Calculated properties

When ordered In0.4Ga0.4Al0.2N [C222, orthorhombic] is calculated with HSE06@PBE, the calculated Eg is 1.65 eV.
When HfSi2O6 [C222, orthorhombic] is calculated with DFT-PBEsol, the calculated Eg is 4.97 eV.
We ran LAK on Si6GeC5 [P31m, trigonal] (+1.5% uniaxial strain along [11-20]) and found that its calculated Eg is 2.02 eV.
We ran HSE06@PBE on ordered W0.5Mo0.5SSe [P-6m2, hexagonal] (-0.5% biaxial strain in the (0001) plane) and found that its calculated Eg is 1.26 eV. In the lab, W0.5Mo0.5SSe (alloy, P63/mmc) shows an optical gap of 1.74 eV (nanostructure, UV-Vis absorbance).
When Sn2Sb2Te5 [R3m, rhombohedral] (+2% biaxial strain in the (0001) plane, other dimensions held) is calculated with HSE03, the calculated Eg is 0.00 eV.
When SnMgO2 [P4mm] (at 8 GPa) is calculated with PBE0@PBE, the calculated Eg is 2.02 eV.
When CdZn5O6 [P3m1, trigonal] is calculated with PBE0, the calculated Eg is 2.35 eV.
We ran DFT-r2SCAN on AlInO3 [R3c, rhombohedral] and found that its calculated Eg is 3.32 eV.
We ran HSE06@PBE on HfZrO4 [P-4m2] (+3% uniaxial strain along [110]) and found that its calculated Eg is 5.95 eV.
We ran DFT-HSE06 on ordered Si0.25Ge0.75 [P-4m2, tetragonal] (-3% biaxial strain in the (001) plane, other dimensions held) and found that its calculated Eg is 0.79 eV.
When PbSiGe2 [P-4m2, tetragonal] (P222 order) is calculated with DFT-PBE, the calculated Eg is 0.00 eV.
When ScNbO4 [Pmn21, orthorhombic] is calculated with DFT (LDA), the calculated Eg is 2.54 eV. Experimentally, ScNbO4 (monoclinic wolframite-type, P2/c) has a band gap of 4.8 eV (powder, UV-vis diffuse reflectance).
We ran HSE06@PBE on Ge2SbAlSe5 [P3m1] (+1.6% biaxial strain in the (0001) plane, other dimensions held) and found that its calculated Eg is 0.84 eV.
When SbFeO3 [P4mm, tetragonal] is calculated with HSEsol, the calculated Eg is 2.64 eV.
We ran HSE06@PBE on ordered Ga0.5Al0.5N [P3m1, trigonal] (P3m1 order with 17% unlike pairs) and found that its calculated Eg is 3.70 eV.
We ran DFT-HSE06 on ScPb2SbO6 [P4/mmm, tetragonal] (+3.6% biaxial strain in the (100) plane, other dimensions held) and found that its calculated Eg is 3.24 eV.
When MoSeTe [R3m, rhombohedral] (-1% biaxial strain in the (0001) plane) is calculated with PBE+D3(BJ), the calculated Eg is 0.60 eV.
When a sheet of V2S3Se (+1% biaxial strain in its plane) is calculated with HSEsol (remark: doubtful: the run may have ended in a false, metastable or unconverged electronic or spin state), the calculated Eg is 0.82 eV.
When Lu4Y2O9 [R3, rhombohedral] is calculated with DFT-HSE06, the calculated Eg is 5.83 eV.
When ordered In0.5Ga0.5As [P3m1, trigonal] (on the lattice of InGaP2) is calculated with DFT-PBEsol, the calculated Eg is 0.18 eV. As measured, In0.5Ga0.5As (alloy, F-43m) has a band gap of 0.72 eV (polycrystal, 300 K, direct, n = 5e16 to 2.5e18 cm-3, photoconductivity).
We ran r2SCAN+D3(BJ)-ATM on RuSe2 [P-3m1] and found that its calculated Eg is 0.00 eV. Experiment gives RuSe2 (Pa-3) a band gap of 0.9 eV.
When PdAg5Sn2 [Pmm2, orthorhombic] (+3% biaxial strain in the (100) plane) is calculated with DFT (LDA), the calculated Eg is 0.00 eV.
When CuSbS2 [Amm2, orthorhombic] is calculated with PBE+D3, the calculated Eg is 0.00 eV. Experiment gives CuSbS2 (phase not stated) a band gap of 1.55 eV (300 K, indirect, optical absorption).
When ScAl2BN4 [P3m1, trigonal] is calculated with DFT-PBE, the calculated Eg is 2.41 eV.
We ran PBE0@PBE on ordered Sn0.5Ge0.5Si2N4 [Pm, monoclinic] (-1% biaxial strain in the (001) plane) and found that its calculated Eg is 4.86 eV.
When CdSnO3 [R32] (+2% biaxial strain in the (11-20) plane) is calculated with HSE06@PBE, the calculated Eg is 1.70 eV. Measurements on unstrained CdSnO3 (Pnma) find an optical gap of 3.0 eV (at an unstated temperature).
We ran DFT-PBE on ordered Hf0.5Zr0.5GeO4 [Pmmm, orthorhombic] (on the lattice of HfZrTi2O8) and found that its calculated Eg is 0.71 eV.
We ran GW (G₀W₀@PBE) on cubic CaTiO3 [Pm-3m] and found that its calculated Eg is 3.36 eV. When CaTiO3 (Pnma) is measured, the band gap is 3.4 eV (ceramic, approximate).
We ran HSE06@PBE on CdZn2S3 [R3, rhombohedral] (+1% biaxial strain in the (0001) plane) and found that its calculated Eg is 2.59 eV.
We ran SCAN on Ga2AlPAs2 [Cm] (+2% biaxial strain in the (001) plane, other dimensions held) and found that its calculated Eg is 1.38 eV.
We ran HSEsol on Pb2FeNbO6 [Pmm2] (spins ferromagnetic) and found that its calculated Eg is 1.25 eV. Measurements on PbFe0.5Nb0.5O3 (perovskite, Cm) find a band gap of 2.55 eV (powder, UV-Vis spectroscopy).
We ran DFT-PBEsol on TaNbO5 [Pmm2, orthorhombic] (+2.25% shear strain between [100] and [001]) and found that its calculated Eg is 1.92 eV.